Calculated properties

Task: estimate the PBEsol result for hcp La (space group P63/mmc).
Answer: volume 34.5 Å³/atom
When La (Fm-3m) is measured, the volume is 37.30 Å³/atom (diffraction).

Task: estimate the PBE result for Mg2PCl (space group P-6m2) (remark: doubtful).
Answer: hole mass (harmonic mean over directions) 0.649 m_e

Task: estimate the PBE+U result for SrCr2As2O8 (space group P1).
Answer: energy of formation -2.15 eV/atom

Q: What does PBEsol+D3(BJ) give for SiSe2 (space group Pa-3)?
A: The calculated band gap is 0.00 eV.
In the lab, SiSe2 (phase not stated) shows a band gap of 2.4 eV.

Task: estimate the PBE+D3(BJ) result for ZrSnS3Se (space group P3m1).
Answer: mean electron mass 0.44 m_e

Task: estimate the PW91 result for InAlPAs (space group R3m) (constrained to the InGaPAs lattice).
Answer: calculated band gap 0.75 eV

Task: estimate the r2SCAN result for Ge2Si (space group Imm2).
Answer: volume 21.8 Å³/atom

Q: What does MACE-MPA-0+D3(BJ) (machine-learned potential) give for GaAlSb2 (space group Pmn21)?
A: The bulk modulus is 58 GPa.

Q: What does LDA give for Mg3ZnO4 (space group Pm-3m)?
A: The transverse speed of sound in a polycrystal is 5.154 km/s and the elastic Debye temperature is 808.9 K.

Q: What does PBE give for Ca2Cl3Br (space group P-6m2)?
A: The shear modulus (Hill average) is 7.02 GPa, the Young's modulus (Hill average) is 19.21 GPa, the elastic constant C11 is 29.59 GPa, the elastic constant C12 is 26.04 GPa and the elastic constant C13 is 3.33 GPa.

Task: estimate the r2SCAN result for LiPdGaF6 (space group P-31c) (+2% biaxial strain in the (0001) plane).
Answer: strain normal to the (0001) plane -2.496 %

Q: What does PBEsol give for ScCd2 (space group Fd-3m) (on the lattice of ScAl2)?
A: The density of states within about 0.2 eV of the Fermi level is 1.093 states/eV per atom.

Q: What does LDA give for CaZrAs2 (space group R-3m)?
A: The density of states within about 0.2 eV of the Fermi level is 0.174 states/eV per atom and the mean Fermi velocity is 6.376 10⁵ m/s.

Task: estimate the PBE result for NbC (space group P3m1).
Answer: density 6.378 g/cm³, mean distance to the nearest neighbour 2.101 Å, lattice constant a 3.619 Å, lattice constant c 12.04 Å and mean distance from the Nb site to its 4 nearest neighbours 2.126 Å
When NbC (Fm-3m) is measured, the density is 7.8 g/cm³ (298 K).

Q: What does LDA give for GeSi3C3Sn (space group P3m1)?
A: The density of states within about 0.2 eV of the Fermi level is 0.250 states/eV per atom.

Task: estimate the r²SCAN+rVV10 result for SnGeO3 (space group C2/m) ((001) plane strained biaxially by +0.75%).
Answer: hole mass (harmonic mean over directions) 0.436 m_e, energy relative to the unstrained cell 0.695 meV/atom and mean in-plane stress, positive in tension 1.348 GPa

Q: What does r2SCAN give for Sr2ZrTiO6 (space group I4/m) (+1% uniaxial strain parallel to [001])?
A: The static permittivity is 76.8.

Task: estimate the PBE result for Ti2NbVO8 (space group Pmmm) (-0.5% biaxial strain in the (001) plane).
Answer: calculated band gap 0.00 eV

Task: estimate the PBEsol result for MgHf2Nb (space group Pmm2).
Answer: energy of formation 0.20 eV/atom

Task: estimate the PBE result for Ag2MnGeSe4 (space group I-42m) (constrained to the Ag2MnGeTe4 lattice).
Answer: net moment 0.62 μB/atom

Task: estimate the PBEsol result for SiSn (space group Cm) ((100) plane strained biaxially by -2%).
Answer: density of states within about 0.2 eV of the Fermi level 0.108 states/eV per atom, energy relative to the unstrained cell 8.962 meV/atom and mean in-plane stress, positive in tension -2.639 GPa

Q: What does PET-MAD-S 1.6 (machine-learned potential) give for ZrSiC2 (space group P63mc)?
A: The elastic constant C44 is 55.72 GPa.

Task: estimate the PBEsol result for a freestanding sheet of TiVTe4.
Answer: density of states within about 0.2 eV of the Fermi level 0.596 states/eV per atom, spin polarisation near the Fermi level 28.49 % and largest spin moment on one atom 1.076 μB

Task: estimate the PBE+SOC result for ZnCNi3 (space group Pm-3m).
Answer: calculated band gap 0.00 eV

Q: What does GFN1-xTB (tight binding) give for Co3NiSi8 (space group Cmmm)?
A: The volume is 13.9 Å³/atom.

Task: estimate the PBE result for Al2PAs (space group P-4m2) (+2.4% biaxial strain in the (001) plane).
Answer: strain normal to the (001) plane -2.348 %

Q: What does GFN1-xTB (tight binding) give for Si6C (space group R3m) (-1.5% uniaxial strain parallel to [11-20])?
A: The volume is 18.9 Å³/atom.

Q: What does PBEsol give for Cu4NH (space group P-43m) ((001) plane strained biaxially by -2.4%)?
A: The density is 7.067 g/cm³, the mean distance to the nearest neighbour is 1.655 Å, the shortest distance from N to its first shell of neighbours is 1.837 Å, the longest distance from N to its first shell of neighbours is 1.837 Å and the strain normal to the (001) plane is 4.349 %.

Task: estimate the LDA+U result for cubic KCdF3 (space group Pm-3m).
Answer: calculated band gap 2.80 eV

Task: estimate the SevenNet-l3i5 (machine-learned potential) result for SrTi2ZrO6 (space group P4/mmm).
Answer: energy of formation -2.77 eV/atom

Task: estimate the PET-MAD-S 1.6 (machine-learned potential) result for TaNb2C3 (space group P-6m2) (remark: without LO-TO splitting).
Answer: top optical phonon 693 cm-1

Task: estimate the PBE result for Nb2CoAlS2 (space group Pm).
Answer: shortest distance from Nb to its first shell of neighbours 2.451 Å and longest distance from Nb to its first shell of neighbours 2.809 Å